DFT results

Cu<sub>2</sub>FeF<sub>6</sub> (P2<sub>1</sub>/c, monoclinic) | r2SCAN+U | atomic volume: 11.6 Å^3/atom
Mn<sub>2</sub>PdAl (I4/mmm, tetragonal) | r²SCAN | atomic volume: 14.9 Å^3/atom
NiCuCd2Zn2 (P4mm) | r2SCAN+rVV10 | atomic volume: 14.7 Å^3/atom
Bi<sub>2</sub>CuCoO<sub>6</sub> (P-1, triclinic) | r2SCAN+U+rVV10 | atomic volume: 12.4 Å^3/atom
RuV<sub>2</sub>O<sub>7</sub> (C2/c, monoclinic) | r2SCAN+rVV10 | atomic volume: 10.1 Å^3/atom
InGe<sub>3</sub>N<sub>3</sub> (P6<sub>3</sub>mc, hexagonal) | r²SCAN | atomic volume: 14.0 Å^3/atom
Ga<sub>7</sub>C (Fmm2, orthorhombic) | r²SCAN | atomic volume: 18.3 Å^3/atom
La<sub>4</sub>AsO<sub>2</sub> (Cmcm, orthorhombic) | r2SCAN+rVV10 | atomic volume: 22.2 Å^3/atom
Rb6Ba14P6SI14 (P-3) | r²SCAN | atomic volume: 43.8 Å^3/atom
TaW<sub>2</sub>Ge (P4/mmm, tetragonal) | r²SCAN | atomic volume: 16.1 Å^3/atom
Ba<sub>2</sub>VWO<sub>6</sub> (Fm-3m, cubic) | HSE06 | atomic volume: 13.3 Å^3/atom
MoMnRu<sub>6</sub> (P-6m2, hexagonal) | r2SCAN+rVV10 | atomic volume: 13.6 Å^3/atom
Cu<sub>4</sub>SnO<sub>4</sub> (P4/mmm, tetragonal) | r2SCAN+rVV10 | atomic volume: 12.1 Å^3/atom
Hf<sub>2</sub>B (Pnma, orthorhombic) | r²SCAN | atomic volume: 16.2 Å^3/atom
Y2MoO7 (P21/c) | r2SCAN+rVV10 | atomic volume: 13.5 Å^3/atom
Fe14(BF4)3F39 (R3) | r2SCAN+U | atomic volume: 12.8 Å^3/atom
OsNbO<sub>4</sub> (C2/m, monoclinic) | r²SCAN | atomic volume: 11.2 Å^3/atom
GeRuO<sub>4</sub> (Cmmm, orthorhombic), ISPIN = 1 | r²SCAN | atomic volume: 10.0 Å^3/atom
Mg2Pd2H (Cmce) | PBEsol | atomic volume: 13.2 Å^3/atom
CoAl<sub>2</sub>S<sub>4</sub> (P2<sub>1</sub>/m, monoclinic) | r2SCAN+rVV10 | atomic volume: 19.3 Å^3/atom
Ti<sub>3</sub>MnN (Pm-3m, cubic) | r²SCAN | atomic volume: 13.9 Å^3/atom
BaMnNi<sub>2</sub>AlAs<sub>2</sub> (I4/mmm, tetragonal) | r²SCAN | atomic volume: 18.7 Å^3/atom
Ga5Si (P-1) | r²SCAN | atomic volume: 19.4 Å^3/atom
Cs<sub>2</sub>Hg(TeO<sub>3</sub>)<sub>2</sub> (C2/m, monoclinic) | r²SCAN | atomic volume: 21.4 Å^3/atom
CsMg(BF4)3 (R-3c) | r²SCAN | atomic volume: 14.2 Å^3/atom
ScNi<sub>4</sub>Si<sub>3</sub> (Cmcm, orthorhombic) | r²SCAN | atomic volume: 12.5 Å^3/atom
Mg<sub>6</sub>Ga<sub>2</sub>O<sub>9</sub> (R-3m, rhombohedral), ISPIN = 1 | r²SCAN | atomic volume: 10.1 Å^3/atom
Ru<sub>2</sub>IrO<sub>7</sub> (Pnna, orthorhombic) | r2SCAN+rVV10 | atomic volume: 10.5 Å^3/atom
Ca<sub>2</sub>La<sub>2</sub>O<sub>5</sub> (I4/mmm, tetragonal) | r²SCAN | atomic volume: 16.6 Å^3/atom
Ta2S5 (C2/c) | r2SCAN+rVV10 | atomic volume: 20.8 Å^3/atom
Mg<sub>10</sub>Si<sub>3</sub>O<sub>14</sub>F<sub>4</sub> (Pnnm, orthorhombic) | r²SCAN | atomic volume: 9.8 Å^3/atom [experiment: volume 9.83 Å³/atom (diffraction)]
La<sub>2</sub>ZrO<sub>5</sub> (Pnma, orthorhombic) | r²SCAN | atomic volume: 13.4 Å^3/atom